{"compound": "Bi3SbSe3Te3", "space_group": "Cm", "method": "PET-MAD-S 1.6+D3(BJ) (machine-learned potential)", "volume [Å³/atom]": 31.4}
{"compound": "WN", "space_group": "P63mc", "method": "DFT (PBEsol)", "volume [Å³/atom]": 11.6, "experimental value": "WN (P-6m2): volume 10.23 Å³/atom (diffraction)"}
{"compound": "PdRbCsCl6", "space_group": "F-43m", "method": "MACE-MPA-0 (machine-learned potential)", "volume [Å³/atom]": 31.9}
{"compound": "ordered MoS1.5Se0.5", "space_group": "Cm", "method": "rev-vdW-DF2", "volume [Å³/atom]": 18.5}
{"compound": "NiCoSi4", "space_group": "P4/mmm", "method": "GFN1-xTB (tight binding)", "volume [Å³/atom]": 14.2}
{"compound": "fluorite-type Al2Pt", "space_group": "Fm-3m", "method": "PET-MAD-S 1.6 (machine-learned potential)", "volume [Å³/atom]": 17.2, "experimental value": "volume 17.20 Å³/atom (diffraction)"}
{"compound": "4H-SnS2", "space_group": "P63mc", "method": "DFT-LDA", "volume [Å³/atom]": 21.6}
{"compound": "cubic InN", "method": "DFT (r2SCAN)", "volume [Å³/atom]": 15.6, "experimental value": "InN (P63mc): volume 15.39 Å³/atom (diffraction)"}
{"compound": "ordered Sc0.75In0.25N", "space_group": "R-3m", "method": "DFT (PBEsol)", "volume [Å³/atom]": 11.5}
{"compound": "HfGeSi2O8", "space_group": "I-4m2", "method": "SevenNet-l3i5 (machine-learned potential)", "volume [Å³/atom]": 10.4}
{"compound": "strontianite (SrCO3)", "space_group": "Pnma", "method": "PBE+D3", "volume [Å³/atom]": 13.4, "experimental value": "volume 12.84 Å³/atom (diffraction)"}
{"compound": "In8Te2Se5S", "space_group": "Pm", "method": "PBE+D3(BJ)", "volume [Å³/atom]": 30.5}